When magnesium gallium selenide (MgGa<sub>2</sub>Se<sub>4</sub>) [I-42m, tetragonal] (constrained to the MgAl<sub>2</sub>Se<sub>4</sub> lattice) is calculated with Hartree-Fock, the calculated band gap is 8.41 eV. Measurements on unstrained MgGa2Se4 (defect chalcopyrite-like, tetragonal, I-4) find a band gap of 2.96 eV (powder, 300 K, UV-Vis-NIR diffuse reflectance).
We ran PET-OMat-S (machine-learned potential) on Ca4BiTe2Br [I4/mmm] and found that its atomic volume is 32.8 Å³ per atom.
When the Pb-Sn compound Pb<sub>7</sub>Sn<sub>3</sub> [C2/m, monoclinic] (-2% equibiaxial strain in (001)) is calculated with DFT-HSE06, the atomic volume is 29.5 Å³ per atom.
When ZnCaAsI [R-3m, rhombohedral] is calculated with rVV10, the direction-averaged hole mass m<sub>h</sub> (harmonic mean) is 0.266 mₑ, the Hill shear modulus is 15.70 GPa, the aggregate Young's modulus Y (VRH) is 40.12 GPa, the second-order elastic constant C<sub>11</sub> is 69.55 GPa and the second-order elastic constant C<sub>12</sub> is 20.51 GPa.
We ran DFT-HSE06 on zirconium titanium ruthenium nitride (ZrTiRu<sub>2</sub>N<sub>4</sub>) [Pmmm, orthorhombic] and found that its calculated band gap is 0.00 eV.
When rubidium lead thallium bromide (RbPbTlBr<sub>6</sub>) [P312, trigonal] (-0.75% equibiaxial strain in (11-20)) is calculated with r2SCAN+rVV10, the calculated band gap is 1.54 eV.
When the Hf-Ir-Co compound Hf<sub>2</sub>IrCo<sub>3</sub> [R-3m, rhombohedral] is calculated with DFT-HSE06 (remark: doubtful: the cells may be in different spin or electronic states, so their differences needn't come from the stated change), the lowest Γ-point phonon frequency excluding acoustic modes (imaginary reported as negative) is 66.06 1/cm.
When In<sub>5</sub>N<sub>3</sub>Sb<sub>2</sub> [R-3m, rhombohedral] (constrained to the In<sub>5</sub>N<sub>3</sub>As<sub>2</sub> lattice) is calculated with DFT-PBEsol, the average nearest-neighbor distance ⟨d<sub>NN</sub>⟩ is 2.492 Å and the Sb-site bond length averaged over the 6 nearest neighbours is 2.895 Å.
When cristobalite-like GeSe2 [I-42d] is calculated with DFT-PBEsol, the lowest Γ-point phonon frequency excluding acoustic modes (imaginary reported as negative) is 47.13 1/cm, the isotropic average of the lattice thermal conductivity tensor at 300 K is 1.947 W m⁻¹ K⁻¹, the lattice contribution to the thermal conductivity normal to the c axis at 300 K is 1.630 W m⁻¹ K⁻¹, the κ<sub>ph</sub> ∥ c at 300 K is 2.582 W m⁻¹ K⁻¹ and the average lattice thermal conductivity of the isotopically pure crystal at 300 K is 1.991 W m⁻¹ K⁻¹.
We ran DFT-PBEsol on hafnium tantalum oxide (Hf<sub>3</sub>TaO) [Pm-3m, cubic] (under uniaxial strain of +3% in the [110] direction) (remark: without LO-TO splitting) and found that its highest-frequency Γ mode without LO–TO splitting is 532 1/cm.
When Sr6AsN [C2/m] (-1% uniaxial strain along [100]) is calculated with DFT-r2SCAN, the lattice parameter a is 7.295 Å, the unit-cell edge length b is 13.01 Å, the lattice constant c is 7.048 Å, the density ρ is 3.194 g/cm^3, the average nearest-neighbor distance ⟨d<sub>NN</sub>⟩ is 2.713 Å and the d<sub>min</sub>(N–first shell) is 2.650 Å.
When LiHSe [Ama2, orthorhombic] is calculated with DFT-PBEsol, the calculated lowest direct bandgap is 2.461 eV.